Calculated properties

In experiments on unstrained In6S7 (P21/m), the band gap is 0.64 eV (single crystal, electrical conductivity and Hall coefficient against temperature). We ran HSE06 on In6S7 (space group P21/m) (-1.5% biaxial strain in the (010) plane) and found that its calculated smallest direct gap is 0.673 eV.

When NbO10SbTa2 (space group Pm, no. 6) ((010) biaxial strain, ε_∥ = +4.5%, ε_⊥ = 0) is calculated with PBE0@PBE, the calculated smallest direct gap is 4.423 eV.

When ordered HfSSe0.5Te0.5 (space group Pm, no. 6) is calculated with HSE06, the calculated smallest direct gap is 0.640 eV and the hole mass (harmonic mean over directions) is 0.328 m_e.

We ran r2SCANh on cesium lithium hafnium sulfide (Cs2Li2HfS4) (space group C222, no. 21) and found that its calculated smallest direct gap is 4.514 eV.